Calculated properties

VNi (P4/nmm) by MS-PBEl => electronic density of states near the Fermi level (within about 0.4 eV) 0.883 states/eV per atom
tetragonal IrRh2V (P4/mmm, No. 123) by r2SCAN => electronic density of states near the Fermi level (within about 0.2 eV) 0.509 states/eV per atom, mean Fermi speed 5.271 10⁵ m/s, free-carrier plasma energy averaged over all directions 5.628 eV, in-plane Drude plasma frequency 5.552 eV, c-axis Drude plasma frequency 5.778 eV, direction-averaged resistivity scaling figure of merit (ρ_0λ) 9.888 10⁻¹⁶ Ω m²
rhombohedral MoV6 (R-3, No. 148), +3% biaxial strain in the (0001) plane, other dimensions held by MACE-MPA-0 (machine-learned potential) => lowest zone-centre optic mode frequency (negative when imaginary) 146.2 cm-1
tetragonal AuCuPd (I4mm, No. 107) by PBEsol => electronic density of states near the Fermi level (within about 0.2 eV) 0.368 states/eV per atom, mean Fermi speed 7.525 10⁵ m/s, G_VRH 43.75 GPa, VRH Young's modulus 121.6 GPa, elastic stiffness constant C11 226.1 GPa, elastic stiffness constant C12 148.9 GPa
delafossite CuGaO2, +0.8% uniaxial strain along [0001] by HISS => theoretical E_g 3.33 eV; vs observed: unstrained CuGaO2 (R-3m): band gap 2.55 eV (powder, optical absorption)
tetragonal PtSrTa (P4/nmm, No. 129) by MS0 => theoretical E_g 0.00 eV
Ta2V3Mn (R-3m) by r2SCAN (remark: without LO-TO splitting) => highest-frequency Γ mode without LO–TO splitting 421 cm-1
rhombohedral Br6NiRa (R-3m, No. 166) by r2SCAN => electronic density of states near the Fermi level (within about 0.2 eV) 0.339 states/eV per atom
orthorhombic Br3La (Cmcm, No. 63) by rVV10 => ΔH_f -2.34 eV/atom; vs observed: Br3La (P63/m): formation enthalpy -907.2 kJ/mol
WRh3 (I4/mmm), at 5 GPa by MS2 => electronic density of states near the Fermi level (within about 0.2 eV) 1.000 states/eV per atom, mean Fermi speed 3.261 10⁵ m/s
tetragonal Cl3CsSn (I4/mcm, No. 140) by PBEsol0 => theoretical E_g^dir 1.972 eV; vs observed: Cl3CsSn (cubic perovskite, Pm-3m): band gap 2.83 eV (powder, 300 K, UV-visible diffuse reflectance)
hexagonal AgCd3La2 (P-6m2, No. 187), at 1.5 GPa by MACE-MPA-0 (machine-learned potential) => lowest zone-centre optic mode frequency (negative when imaginary) 49.00 cm-1
Zn2N (Pnnm) by PBEsol => bulk modulus 125 GPa
tetragonal As2Si2TaTi (P4mm, No. 99), on the lattice of TaVSi2As2 by MS-PBEl => electronic density of states near the Fermi level (within about 0.2 eV) 0.251 states/eV per atom
LaCu2P2 (P-3m1) by PET-MAD-S 1.6 (machine-learned potential) => lowest zone-centre optic mode frequency (negative when imaginary) 87.14 cm-1
Hf3S4Se2 (Cm) by LDA => theoretical E_g 0.34 eV
kesterite-type Cu2MnS4Sn by PBEsol (remark: not the ground state) => theoretical E_g 0.00 eV; vs observed: Cu2MnS4Sn (stannite, I-42m): band gap 1.59 eV (direct)
monoclinic FKO2Se (P21/m, No. 11) by SevenNet-0 (machine-learned potential) => lowest zone-centre optic mode frequency (negative when imaginary) 36.29 cm-1
fluorite-type PtGa2 (Fm-3m), +2% uniaxial strain along [001], other dimensions held by PBEsol => electronic density of states near the Fermi level (within about 0.2 eV) 0.394 states/eV per atom, mean Fermi speed 10.21 10⁵ m/s, free-carrier plasma energy averaged over all directions 8.172 eV, in-plane Drude plasma frequency 8.072 eV, c-axis Drude plasma frequency 8.369 eV, direction-averaged resistivity scaling figure of merit (ρ_0λ) 8.148 10⁻¹⁶ Ω m²
Ag3Tl3Te4Se2 (C2/m) by PBEsol => ΔH_f -0.10 eV/atom
hexagonal CFKO3Sr (P-6m2, No. 187), -3% biaxial strain in the (0001) plane by r2SCAN => atomic volume 15.3 Å³/atom; vs observed: unstrained CFKO3Sr (P-6m2): volume 16.07 Å³/atom (293 K, diffraction)
monoclinic GaInSSe (Cm, No. 8), -2.25% biaxial strain in the (001) plane by r2SCAN+D3(BJ) => unit-cell edge length a 10.71 Å, unit-cell parameter b 3.726 Å, lattice parameter c 5.112 Å, crystal density 5.109 g/cm^3, average nearest-neighbor distance 2.439 Å, distance from gallium to the closest atom in its first coordination shell 2.351 Å
rhombohedral AlBN2 (R3m, No. 160) by r2SCAN => unit-cell edge length a 2.853 Å, lattice parameter c 13.97 Å, crystal density 3.330 g/cm^3, average nearest-neighbor distance 1.643 Å, distance from aluminum to the closest atom in its first coordination shell 1.801 Å, first-shell Al bond distance (max.) 1.872 Å
tetragonal SnTaZr (P4/nmm, No. 129) by SCAN (remark: doubtful: it includes the strain energy of another functional's geometry) => ΔH_f -0.46 eV/atom
trigonal Hf3STe5 (P3m1, No. 156) by LDA => ΔH_f -0.96 eV/atom
ThO2 (Fm-3m), at 12 GPa by DD-RSH-CAM => theoretical E_g 7.26 eV; vs observed: ThO2 (fluorite, Fm-3m) at ambient pressure: band gap 6.0 eV
hexagonal Cu3Sc (P63/mmc, No. 194) by AM05 => ΔH_f -0.14 eV/atom
tetragonal In2NSb (P-4m2, No. 115) by LDA (remark: doubtful: the cell and its end members may not have kept one structure) => energy of mixing ΔE_mix (reference states: InSb and InN, both in space group F-43m) 316.6 meV/atom
orthorhombic Cs3FH2 (Immm, No. 71) by r2SCAN (remark: doubtful) => effective mass of electrons 0.78 m_0
Zr4AgGa (I422), -1.6% uniaxial strain along [100] by PBEsol => atomic volume 20.0 Å³/atom
monoclinic C6NbTa4Ti (C2/m, No. 12) by r2SCAN => crystal density 11.80 g/cm^3, average nearest-neighbor distance 2.208 Å, unit-cell edge length a 5.443 Å, unit-cell parameter b 9.434 Å, lattice parameter c 5.442 Å, conventional unit cell angle β 109.4 °
rhombohedral AlPd (R-3m, No. 166) by HISS => theoretical E_g 0.00 eV